According to LDA, ordered PbCdSe0.5Te1.5 (space group Pm) has a hole mass (harmonic mean over directions) of 0.694 m_e.
According to TM, LaY3Ag2 (space group P4/mmm) has a density of states within about 0.4 eV of the Fermi level of 1.116 states/eV per atom.
According to PBEsol, Y2WN4 (space group Fddd) has a transverse speed of sound in a polycrystal of 2.788 km/s and an elastic Debye temperature of 381.0 K.
At the r2SCAN level, MgHfIrTl (space group F-43m) shows a lowest optical phonon at the zone centre (negative if imaginary) of 117.3 cm⁻¹ and a birefringence (extraordinary less ordinary index) of 0.000.
At the HISS level, ordered In0.75Al0.25As0.25P0.75 (space group Pmm2) shows a theoretical band gap of 2.20 eV.
At the vdW-DF-C09 level, RuRhGa2 (space group Fm-3m) (remark: doubtful) shows a mean Fermi velocity of 7.530 10⁵ m/s.
At the SevenNet-l3i5 (machine-learned potential) level, BaIn2AgZn (space group I4mm) (on the lattice of BaMg2AgZn) shows a lowest optical phonon at the zone centre (negative if imaginary) of 55.59 cm⁻¹.
According to HSE06, wurtzite-derived Zn2PN3 has a theoretical smallest direct gap of 4.971 eV.
At the PET-OMat-S (machine-learned potential) level, ordered Ta0.5Nb0.5Co2Al3 (space group I4/mmm) shows a formation energy of -0.49 eV per atom.
According to PBEsol, TaPd2 (space group Cmcm) has a density of states within about 0.4 eV of the Fermi level of 0.574 states/eV per atom.
According to LAK, LaNi4Al (space group Cmmm) (remark: doubtful: it includes the strain energy of another functional's geometry) has a formation energy of -0.34 eV per atom. In the lab, LaNi4Al (P6/mmm) shows a formation enthalpy of -0.4263 eV/atom (298 K).
According to TPSS, δ′-NbN (space group P63/mmc) has a density of states within about 0.2 eV of the Fermi level of 0.202 states/eV per atom and a mean Fermi velocity of 4.395 10⁵ m/s.
According to r2SCAN+SOC, NbWMo2 (space group Imm2) has a density of states within about 0.2 eV of the Fermi level of 0.440 states/eV per atom and a mean Fermi velocity of 7.427 10⁵ m/s.
At the r2SCAN level, CsScS2 (space group P63/mmc) (-1.5% uniaxial strain along [1-100]) shows a theoretical smallest direct gap of 2.833 eV.
According to r2SCAN, BeZn2S3 (space group Imm2) has a hole mass (harmonic mean over directions) of 0.481 m_e.
At the GW (G0W0@r2SCAN) level, BaY2O4 (space group Cmcm) (on the lattice of BaLa2O4) shows a theoretical smallest direct gap of 4.746 eV.
According to PET-OMAD-S (machine-learned potential), Ti3Ru (space group Pm-3n) has a lowest optical phonon at the zone centre (negative if imaginary) of 139.5 cm⁻¹.
According to PBEsol, AgInTe2 (space group I-42d) (+0.75% uniaxial strain along [110]) (remark: without LO-TO splitting) has a highest zone-center phonon frequency of 164 cm⁻¹. As measured, unstrained AgInTe2 (I-42d) has a highest zone-centre phonon of 168 cm⁻¹ (far-infrared reflectivity).
According to PBEsol+DMFT, YMn2Cu (space group R3m) (on the lattice of YMn2Zn) has a largest lasting moment of a d shell in the paramagnet of 0.513 μB, a largest instantaneous moment of a d shell of 2.200 μB and a mass enhancement of the quasiparticles of 1.547.
According to PBEsol, NbRhPb (space group F-43m) has a volume of 20.0 Å³ per atom.
According to PET-OMAD-S (machine-learned potential), rock-salt SrO (-0.5% uniaxial strain along [110]) has a volume of 16.8 Å³ per atom. Measurements on unstrained SrO (Fm-3m) find a volume of 14.99 Å³/atom (diffraction).
According to N12, BaLa2Zn3 (space group P4/mmm) has a formation energy of -0.20 eV per atom.
At the PBEsol level, MgInGaTe4 (space group I-4) shows a formation energy of -0.44 eV per atom.
According to LDA, B2S2Te9 (space group C2) (remark: doubtful: it includes the strain energy of another functional's geometry) has a formation energy of 0.25 eV per atom.
At the r2SCAN level, HfAu5Al4 (space group P4/mmm) shows a volume of 16.7 Å³ per atom.
At the PBEsol level, Al2BiSe (space group R-3m) shows a density of states within about 0.2 eV of the Fermi level of 0.343 states/eV per atom, a shear modulus (Hill average) of 24.36 GPa, a Young's modulus (Hill average) of 64.76 GPa, an elastic constant C11 of 95.65 GPa, an elastic constant C12 of 45.34 GPa and an elastic constant C13 of 50.92 GPa.
According to HSE12, SrPdP (space group I41md) (-1.5% uniaxial strain along [100], other dimensions held) has a theoretical band gap of 0.00 eV.
According to HSE06, ordered Si0.5Sn0.5 (space group P3m1) (remark: without LO-TO splitting) has a highest zone-center phonon frequency of 358 cm⁻¹.
According to HISS, Ca4PSbBr2 (space group P2/m) (on the lattice of Ca4PAsBr2) has a theoretical band gap of 1.56 eV.
At the r2SCAN level, TiNbIr6 (space group P4/mmm) shows a volume of 14.5 Å³ per atom.
According to GLLB-SC, MgCd2S3 (space group P3m1) (+1.2% biaxial strain in the (0001) plane) has a theoretical band gap of 3.10 eV.
According to PBEsol, Ca2WS5 (space group C2) has a formation energy of -1.17 eV per atom.